Calculated properties

With r²SCAN+rVV10, we obtain for InIr3Te2S3 in P212121 a volume of 18.6 Å3/atom. With r2SCAN, we obtain for Cu3PSe3S in Pmn21, orthorhombic a volume of 19.5 Å3/atom. Calculations on Ni7Ge3 in Cmmm with r2SCAN yield a volume of 11.3 Å3/atom. With r2SCAN, we obtain for MgCl2 in P42/mnm, tetragonal a volume of 21.9 Å3/atom. In experiments on MgCl2 (P-3m1), the volume is 22.68 Å³/atom (diffraction). Calculations on Pd3Cd in P63/mmc with r2SCAN yield a volume of 15.9 Å3/atom. With r²SCAN+rVV10, we obtain for GaTlF6 in R-3, rhombohedral a volume of 12.8 Å3/atom. Calculations on Ca3GeO6 in Cmc21, orthorhombic with r²SCAN+rVV10 yield a volume of 13.0 Å3/atom. Calculations on Li2Zn2GaAlAs4 in I-42m with r2SCAN yield a volume of 19.5 Å3/atom. With r2SCAN, we obtain for Al2Mg21Ba6 in I4/mmm, tetragonal a volume of 29.4 Å3/atom. With r2SCAN, we obtain for YbNiRhAs2 in P4/nmm a volume of 16.5 Å3/atom. With r2SCAN, we obtain for TcMo3Nb3 in Pnma, orthorhombic a volume of 16.4 Å3/atom. Calculations on P2O3 in P21, monoclinic with r²SCAN+rVV10 yield a volume of 14.6 Å3/atom. Experimentally, P2O3 (P21/m) has a volume of 16.60 Å³/atom (diffraction). With r²SCAN+rVV10, we obtain for Al4Gd3Si2O4N7 in P4bm, tetragonal a volume of 12.4 Å3/atom. Calculations on In8ZrRu(BO3)10 in P-1 with r2SCAN yield a volume of 10.4 Å3/atom. Calculations on Zn3CdSeS3 in Cm, monoclinic with r2SCAN yield a volume of 21.7 Å3/atom. Calculations on Y5InAs4 in Cmcm with r2SCAN yield a volume of 25.4 Å3/atom. Calculations on Zn15PbSr8O24 in Pmm2, orthorhombic with HSE06 yield a volume of 12.8 Å3/atom. With r2SCAN, we obtain for TcLi2O3F3 in P31m, trigonal a volume of 10.5 Å3/atom. With HSE06, we obtain for Al2AgNaF8 in Amm2, orthorhombic a volume of 12.6 Å3/atom. With r²SCAN+rVV10, we obtain for CuSc2InS4 in P2/m a volume of 20.1 Å3/atom. Calculations on Hg2Ti4C2N in P-3m1, trigonal with r2SCAN yield a volume of 13.2 Å3/atom. Calculations on double perovskite LuLiCs2Cl6 with r2SCAN yield a volume of 28.2 Å3/atom. Calculations on Te6S3O20 in Pm with r²SCAN+D4 yield a volume of 14.9 Å3/atom. With HSEsol, we obtain for BiSn12Cd6Mg6P23 in P1, triclinic a volume of 25.0 Å3/atom. With r2SCAN, we obtain for Al17ReZr36C18 in P-6m2, hexagonal a volume of 17.3 Å3/atom. Calculations on monoclinic Gd2SiO5 with r2SCAN yield a volume of 12.9 Å3/atom. With r2SCAN, we obtain for ZnMn4C2 in Pnma, orthorhombic a volume of 10.7 Å3/atom. With r²SCAN+rVV10, we obtain for double perovskite BiYBa2O6 in Fm-3m, cubic a volume of 15.8 Å3/atom. Measurements on it find a volume of 15.73 Å³/atom (diffraction). With r2SCAN, we obtain for La17Se24 in P1, triclinic a volume of 27.7 Å3/atom. Calculations on NaCsSi2 in I41/acd, tetragonal with r²SCAN+rVV10 yield a volume of 36.0 Å3/atom. Calculations on AgK2Sb in Cmcm, orthorhombic with r²SCAN+rVV10 yield a volume of 33.3 Å3/atom. In experiments on AgK2Sb (C2221), the volume is 33.97 Å³/atom (diffraction). With r2SCAN, we obtain for Hf3N4 in Pnma, orthorhombic a volume of 11.7 Å3/atom. In the lab, Hf3N4 (I-43d) shows a volume of 10.75 Å³/atom (diffraction).